silver bismuth telluride (AgBiTe₂) (space group R3m)
functional: r²SCAN+rVV10
average volume per atom: 31.6 Å3/atom
measured: AgBiTe2 (P-3m1): volume = 29.89 Å³/atom (diffraction)

Fe3 Si4 Zr2 (space group Cmce), non-spin-polarized
functional: r²SCAN
average volume per atom: 13.4 Å3/atom

SrP2O3N2 (space group Pmn21)
functional: GGA-PBE
average volume per atom: 14.1 Å3/atom

Ta4MoCN4 (space group Amm2)
functional: r²SCAN+rVV10
average volume per atom: 10.6 Å3/atom

As1 Co1 V1 (space group Pnma), non-spin-polarized
functional: GGA-PBE
average volume per atom: 12.8 Å3/atom

rhombohedral lanthanum manganite
functional: GGA-PBE
average volume per atom: 12.2 Å3/atom
measured: volume = 11.60 Å³/atom (diffraction)

TeClF5 (space group Cmcm)
functional: r²SCAN+D4
average volume per atom: 18.5 Å3/atom

Fe2 Li2 O8 W1 (space group P1)
functional: r²SCAN+U
average volume per atom: 9.8 Å3/atom

Li1 O4 Rb1 Zn3 (space group Cm)
functional: r²SCANh
average volume per atom: 12.5 Å3/atom

potassium ferrite (KFeO₂) (space group Ima2)
functional: r²SCAN+U
average volume per atom: 16.0 Å3/atom
measured: KFeO2 (Pbca): volume = 15.55 Å³/atom (diffraction)

potassium germanium iodide (KGeI₃) (space group P2₁/m)
functional: r²SCAN+rVV10
average volume per atom: 39.4 Å3/atom

Li1 Pr1 Sn1 (space group P6₃mc)
functional: r²SCAN
average volume per atom: 25.9 Å3/atom

Ba4Cd3O4S3 (space group P63mc)
functional: r²SCAN
average volume per atom: 23.6 Å3/atom

F8 Mn1 Sb1 (space group C2)
functional: HSE
average volume per atom: 14.3 Å3/atom

Ag2 Ni5 O12 (space group P-1)
functional: r²SCAN
average volume per atom: 10.9 Å3/atom

Li10 Ni2 Pt3 Sb5 (space group C2)
functional: r²SCAN
average volume per atom: 15.1 Å3/atom